First-principles data

[HSE06+D3] CdGeO₃ ilmenite (R-3): volume = 11 Å³/atom; vs experimental value: CdGeO3 (C2/c): volume 13.41 Å³/atom (diffraction)
[r2SCAN meta-GGA] Tm₄CuAg₃Hg₂ (Amm2): volume = 22 Å³/atom
[r2SCAN+U] CaV4O6 (P21/m): volume = 10 Å³/atom
[r2SCAN meta-GGA] Ag₂CdSiS₄ (I-42m): volume = 22 Å³/atom
[vdW-DF3-opt2] BaOsB (Pmmn): volume = 26 Å³/atom
[r2SCAN meta-GGA] Ce₃Al (P6₃/mmc): volume = 26 Å³/atom; vs experimental value: volume 29.27 Å³/atom (diffraction)
[r2SCAN meta-GGA] Bi2O2S (Pnnm): volume = 18 Å³/atom
[r2SCAN+rVV10] YCu₂Sb₂ (Cmcm): volume = 20 Å³/atom
[HSE06 hybrid DFT] MgFe2PdO6 (R3): volume = 10 Å³/atom
[HSE06+D3] AgCuCdSiTe₄ (I-4): volume = 28 Å³/atom
[r2SCAN meta-GGA] Ru₃Al₂Si (Immm): volume = 13 Å³/atom
[r2SCAN+rVV10] La3In4Ge (I4/mcm): volume = 28 Å³/atom
[r2SCAN meta-GGA] θ-TaN (P-6m2): volume = 11 Å³/atom; vs experimental value: volume 10.78 Å³/atom (diffraction)
[r2SCAN meta-GGA] Sr₂Pd₄In₃ (Cmce): volume = 22 Å³/atom
[r2SCAN meta-GGA] Sc₃SbTe₂ (C2/c): volume = 26 Å³/atom
[r2SCAN meta-GGA] Zr4SiC2 (Cmcm): volume = 16 Å³/atom
[r2SCAN meta-GGA] ZrMo₇ (P4/mmm): volume = 16 Å³/atom
[HSE06 hybrid DFT] AlGeP (P3m1): volume = 21 Å³/atom
[r2SCAN meta-GGA] La₂Cu₂Al (Immm): volume = 22 Å³/atom
[r2SCAN+rVV10] PbCu₂CdTe₂S₂ (C2): volume = 26 Å³/atom
[r2SCAN meta-GGA] Y₃MgRh₄ (R-3m): volume = 19 Å³/atom
[r2SCAN meta-GGA] L12 Pd₃Au: volume = 16 Å³/atom
[r2SCAN+rVV10] ordered MgTe₀.₅S₀.₅ (I-42d): volume = 27 Å³/atom
[r2SCAN+U] V₁₂O₂₉ (C2/m): volume = 12 Å³/atom